formula & space group & system & theory & remark & result & experimental value \\
\hline
trigonal CoZnO2 & P3m1 & (0001) biaxial strain, ε_∥ = +2.4%, ε_⊥ = 0 & PBEsol & - & mean distance to the nearest neighbour 1.978 Å; shortest distance from Co to its first shell of neighbours 1.949 Å; longest distance from Co to its first shell of neighbours 1.992 Å & - \\
dolomite-type BaB2SnO6 & - & - & MACE-MPA-0 (machine-learned potential) & - & formation energy -2.56 eV per atom & - \\
Hf3Co3Ge2Si & P21/m & - & PBE & - & formation energy -0.71 eV per atom & - \\
trigonal ordered Cd0.5Hg0.5Te & P3m1 & 2 GPa & PBEsol & - & change in volume -4.245 % & - \\
tetragonal MgYGaO4 & I4mm & - & PBEsol & - & formation energy -2.55 eV per atom & - \\
orthorhombic TiTaC2 & Pmmn & under uniaxial strain of +2.4% in the [100] direction, other dimensions fixed & r2SCAN+SOC & - & density of states within about 0.2 eV of the Fermi level 0.289 states/eV per atom; energy relative to the unstrained cell 11.04 meV/atom; uniaxial stress, positive in tension 13.34 GPa & - \\
orthorhombic Fe4Co & Fmmm & - & LDA & doubtful: it includes the strain energy of another functional's geometry & formation energy 0.04 eV per atom & - \\
TaMoSe2Te2 & P-6m2 & - & LDA (VWN) & - & density of states within about 0.2 eV of the Fermi level 0.788 states/eV per atom & - \\
Cs2BiSbO4 & C2 & - & PBEsol & - & formation energy -1.29 eV per atom & - \\
LuPdIn & P-62m & -2% biaxial strain in the (0001) plane & r²SCAN & - & volume 20.5 Å³ per atom & - \\
simple cubic Sb & - & - & PET-OMAD-S (machine-learned potential) & - & volume 28.7 Å³ per atom & volume = 31.55 Å³/atom (diffraction) \\
orthorhombic Sr2ZrTiO6 & Amm2 & relaxed from orthorhombic Amm2 & MACE-MPA-0 (machine-learned potential) & - & lowest optical phonon at the zone centre (negative if imaginary) 62.37 cm⁻¹ & - \\
monoclinic Ga2Al5As7 & C2 & biaxial ε_∥ = -3%, (100) plane & GFN1-xTB (tight binding) & - & energy relative to the unstrained cell 12.09 meV/atom; mean in-plane stress, positive in tension -2.993 GPa & - \\
WMoO4 & P-6m2 & +1% uniaxial strain along [1-100], other dimensions held & PBE+D3(BJ) & - & energy relative to the unstrained cell 1.649 meV/atom; uniaxial stress, positive in tension 4.889 GPa & - \\
beta-quartz SiO2 & - & biaxial ε_∥ = -1.2%, (0001) plane & Tersoff (force field) & - & volume 14.2 Å³ per atom & unstrained SiO2 (P6222): volume = 13.23 Å³/atom (diffraction) \\
FeCO3 & R-3c & at 5 GPa & PBE & - & magnetic moment 0.80 μB per atom & - \\